First-principles data

high-temperature Ru2Ge3 by hybrid DFT (HSE06) → theoretical smallest direct gap 0.81 eV [measured: band gap = 0.34 eV (tetragonal high-temperature phase, high-temperature phase, gap derived from resistivity, resistivity vs temperature)]
Dy3Ga5O12 garnet by BLYP → ΔHf -2.59 eV per atom
hexagonal Ce2O3, using the r2SCAN+U-optimized structure by r2SCANh → theoretical smallest direct gap 2.10 eV [measured: band gap = 2.4 eV (optical measurement)]
Heusler Co2TiGa by rev-vdW-DF2 → spin moment at the Co site 0.59 Bohr magnetons
BaAl4Se7 in Pc, no. 7 by revTPSS → unit-cell edge length a 7.682 angstrom, b 6.547 angstrom, c 14.773 angstrom, lattice parameter β 121.16 degrees
rocksalt LaN by DFT (PBEsol) → ΔHf -1.36 eV per atom [measured: formation enthalpy = -72 kcal/mol (298 K)]
CaTa4O11 in P6322 by optB86b-vdW → theoretical bandgap 3.63 eV [measured: band gap = 4.5 eV (optical transmission)]
B20 CoSi in P2_13, no. 198 by revTPSS → unit-cell edge length a 4.378 angstrom [measured: a = 4.444 Å (B20)]
Na2Ti2As2O in I4/mmm, no. 139 by DFT (PBEsol) → mean atomic volume 17.6 Å³/atom
CeIr2 in Fd-3m, no. 227 by r2SCANh → magnetic moment per atom 0.30 μB per atom
defect chalcopyrite HgGa2Se4 in I-4 by rev-vdW-DF2 → unit-cell edge length a 5.781 angstrom, c 10.912 angstrom [measured: a = 5.715, c = 10.78 Å (defect chalcopyrite, 298 K)]
orthorhombic ZnSb, based on the r2SCAN crystal structure by LC-ωPBE → theoretical smallest direct gap 4.85 eV
KOs2O6 in Fd-3m, no. 227 by LAK → spin moment at the Os site 1.06 Bohr magnetons
C1b MnPtSn by DFT (PBEsol) → mean atomic volume 19.1 Å³/atom [measured: volume = 20.48 Å³/atom (diffraction)]
CrP4 in C2/c, no. 15 by optB86b-vdW → compressional wave velocity vp 8.26 km/s, transverse sound velocity vt 5.13 km/s, TD 675 K
demicheleite-(I) (BiSI) by DFT (r2SCAN) → mean atomic volume 32.8 Å³/atom [measured: volume = 29.62 Å³/atom (diffraction)]
Eu9MgB20O41S2 in P6_3/m, no. 176 by PBE+D3 → mean atomic volume 10.2 Å³/atom
pyrochlore Sn2Ta2O7 by hybrid DFT (HSE06) → theoretical smallest direct gap 2.45 eV
CsCl-type CsAu in Pm-3m, no. 221 by rVV10 → ΔHf -0.45 eV per atom
paraelectric CsH2PO4 by vdW-DF-cx → mean atomic volume 14.4 Å³/atom [measured: volume = 14.67 Å³/atom (diffraction)]
AgPd(IO3)3 in P-1, no. 2 by hybrid DFT (HSE06) (remark: it relaxed far from the starting structure) → unit-cell edge length a 7.581 angstrom, b 8.373 angstrom, c 8.429 angstrom, unit cell angle ∠(b, c) 63.76 degrees, lattice parameter β 78.23 degrees, interaxial angle gamma 83.70 degrees
chalcopyrite ZnSnP2 in I-42d, no. 122 by OFR2 → isotropic shear modulus 41.2 GPa, E (polycrystalline average) 104 GPa, effective isotropic Poisson ratio 0.260, C11 108 GPa, C12 54.3 GPa, C13 53.3 GPa
K2Ca(CO3)2 in R-3m by revPBE+D3 → theoretical bandgap 4.60 eV
rocksalt PbTe in Fm-3m, no. 225 by revPBE+D3 → C33 132 GPa, C44 13.7 GPa, C66 13.7 GPa [measured: C44 = 13.22 GPa (single crystal, 300 K)]
rocksalt CaS in Fm-3m, no. 225 by hybrid DFT (HSE06) → mean atomic volume 23.2 Å³/atom [measured: volume = 23.03 Å³/atom (diffraction)]
alpha-MgH2 in P42/mnm by OFR2 → ΔHf -0.24 eV per atom [measured: formation enthalpy = -74 kJ/mol (298 K)]
AuCl3 in P2_1/c, no. 14 by rev-vdW-DF2 → ΔHf -0.40 eV per atom [measured: formation enthalpy = -118.4 kJ/mol (298 K)]
Tl3AsSe3 in R3m by r2SCANh → mean atomic volume 30.2 Å³/atom [measured: volume = 28.50 Å³/atom (diffraction)]
pyrite-type MnTe2 by DFT (PBEsol) → unit-cell edge length a 6.367 angstrom [measured: a = 6.943 Å]
pyrite-type NiS2 by r2SCAN0 → theoretical smallest direct gap 4.10 eV
MnP-type NiSi in Pnma, no. 62 by revTPSS → C33 253 GPa, C44 126 GPa, C66 150 GPa
MgCr2O4 in Fd-3m, no. 227 by r2SCAN0 → ΔHf -2.79 eV per atom [measured: formation enthalpy = -1782.7 kJ/mol (298 K)]